[DFT-PBE] B1 LiCl: mean atomic volume = 17.0 Å^3/atom [experiment: volume 17.00 Å³/atom (diffraction)]
[DFT-r2SCAN] AlScGa₂O₆ [P1]: mean atomic volume = 10.8 Å^3/atom
[PET-OMat-S+D3(BJ) (machine-learned potential)] LuN [Fm3̄m]: mean atomic volume = 13.1 Å^3/atom [experiment: volume 13.53 Å³/atom (diffraction)]
[DFT-PBEsol] SrTlI₃ [Cmcm]: mean atomic volume = 41.2 Å^3/atom
[DFT-PBE] Hf2W3Ti3Si8 [Pmm2]: mean atomic volume = 15.6 Å^3/atom
[DFT-PBE] cubic perovskite AlYO₃: mean atomic volume = 10.2 Å^3/atom [experiment: AlYO3 (P63/mmc): volume 12.34 Å³/atom (diffraction)]
[DFT-PBE] Ta₂HfO₆ [P3̄m1]: mean atomic volume = 10.5 Å^3/atom
[DFT-PBEsol] Mg₅Li₃ [Im3̄m]: mean atomic volume = 20.6 Å^3/atom
[DFT-r2SCAN] BiPt₂La₂Sb [P4̄m2]: mean atomic volume = 27.2 Å^3/atom
[MACE-MPA-0 (machine-learned potential)] SnZnN₂ [P6̄m2]: mean atomic volume = 13.1 Å^3/atom
[DFT (LDA)] corundum-type In₂O₃: mean atomic volume = 12.6 Å^3/atom [experiment: volume 12.61 Å³/atom (diffraction)]
[MACE-MPA-0+D3(BJ) (machine-learned potential)] W₂ZrHfN₄O₄ [Cm]: mean atomic volume = 14.3 Å^3/atom
[MEAM (force field)] Fe₃Pd [Fm3̄m]: mean atomic volume = 12.3 Å^3/atom [experiment: Fe3Pd (Pm-3m): volume 13.91 Å³/atom (diffraction)]
[DFT-PBEsol] GaInAl₂O₆ [R3]: mean atomic volume = 9.7 Å^3/atom
[DFT-PBEsol] SnTiZn₂O₆ [R3]: mean atomic volume = 10.7 Å^3/atom
[DFT-PBEsol] ZrTiO4 [Pmc21]: mean atomic volume = 18.5 Å^3/atom